First-principles data

At the PBEsol level, CaAu2SiSe4 in I222 shows an E_form of -0.6 eV per atom.

At the HSE06 level, KRhSe2 in P-3m1 shows an E_form of -0.9 eV per atom.

At the r2SCAN level, In2Ga2Se3S in Fmm2 shows an E_form of -0.6 eV per atom.

At the rev-vdW-DF2 level, a freestanding sheet of TiSn3S7Se in Pm (1 layer) shows an E_form of -0.6 eV per atom.

At the BLYP level, MnPd3Pt2 in C2 (remark: not the ground state; doubtful: it includes the strain energy of another functional's geometry) shows an E_form of -0.2 eV per atom.

According to PBEsol, SrAg4 in I4/mmm has an E_form of -0.1 eV per atom.

According to PBEsol, BaSrBi2O5 in Pnma has an E_form of -2.0 eV per atom.

As measured, WO3 (P21/c) has a formation enthalpy of -842.9 kJ/mol. At the PBEsol level, tungsten(VI) oxide in Cc (remark: doubtful) shows an E_form of -2.2 eV per atom.

According to PBEsol, Y5SiSe4 in I4/m has an E_form of -1.7 eV per atom.

According to r2SCAN, BaMgSi in Pnma has an E_form of -0.4 eV per atom.

At the SCAN+rVV10 level, a sheet of Hf2TaS4Se2 in C2/m (1 layer) (remark: doubtful: it includes the strain energy of another functional's geometry) shows an E_form of -1.4 eV per atom.

At the r2SCAN level, PtSnSe in Pca21 (remark: doubtful: it includes the strain energy of another functional's geometry) shows an E_form of -0.6 eV per atom.

At the r2SCAN level, HfPdCu in P4/mmm shows an E_form of -0.5 eV per atom.

According to PBEsol, YSO in Cmce has an E_form of -2.7 eV per atom.

At the r²SCAN+D3(BJ) level, a sheet of TiSTe in R-3m (1 layer) shows an E_form of -1.1 eV per atom.

At the SevenNet-l3i5 (machine-learned potential) level, Sr8Ir4Co3Pt in R3m shows an E_form of -0.2 eV per atom.

According to PBEsol, Sn2TiO4 in P42/mbc has an E_form of -2.1 eV per atom.

According to HSE06, NbPdGe in Pnma has an E_form of -0.6 eV per atom.

At the r²SCAN+rVV10 level, SrNiCu2 in R-3m shows an E_form of 0.0 eV per atom.

According to r2SCAN, IrTe5 in C2/m has an E_form of -0.1 eV per atom.

According to PBEsol, VPd2NiGe2 in P-4m2 has an E_form of -0.3 eV per atom.

At the LDA level, ZrNb4Mn5 in P4/mmm (remark: doubtful: it includes the strain energy of another functional's geometry) shows an E_form of -0.1 eV per atom.

According to HSE06, Nb4CoRu3Al2 in C2 has an E_form of -0.2 eV per atom.

At the r2SCAN level, Cs4PbGe3Sb4 in Cm shows an E_form of -0.3 eV per atom.